DFT results

When a Mo dopant on a Nb site (site 1 of 2) in triclinic Ti<sub>5</sub>Nb<sub>3</sub>N<sub>8</sub> (P-1) (1 out of 6) is calculated with hybrid DFT (HSE06), the substitution energy is 1.71 eV.
We ran DD-r2SCANH on Na substituting for Ca in CaLa2HfO6 (P21/c) (1 in 4) (remark: doubtful: the run may have ended in a false, metastable or unconverged electronic or spin state) and found that its calculated widest gap near the Fermi level is 6.484 eV, its calculated gap between filled and empty levels is 0.000 eV and its largest spin moment on one atom is 0.169 μB.
When triclinic CuC<sub>4</sub>NH<sub>3</sub>I (P-1) is calculated with rev-vdW-DF2 (remark: doubtful), the hole mass (harmonic mean over directions) is 2.181 m_e.
We ran SevenNet-l3i5 (machine-learned potential) on cubic Cr (Pm-3n) and found that its volume is 11.8 Å³ per atom. Experimentally, Cr (Im-3m) has a volume of 11.99 Å³/atom (diffraction).
We ran DFT (PBEsol) on monoclinic MgCd<sub>4</sub>Se<sub>5</sub>(010) (Cm) (film thickness 6.4 Å) and found that its ionization potential is 5.72 eV.
We ran PET-MAD-S 1.6 (machine-learned potential) on hexagonal MgYPd (P-62m) and found that its energy of formation is -0.71 eV per atom.
When YVO4 (I41/amd) is calculated with DFT (r2SCAN), the lattice constant a is 7.129 Å and the lattice constant c is 6.284 Å. Measurements on it find a = 7.119, c = 6.293 Å (zircon type, X-ray diffraction).
When a Na dopant on a Bi site in rhombohedral BiAlO<sub>3</sub> (R3c) (1 out of 8) is calculated with PET-OMat-S (machine-learned potential), the substitution energy is 1.41 eV.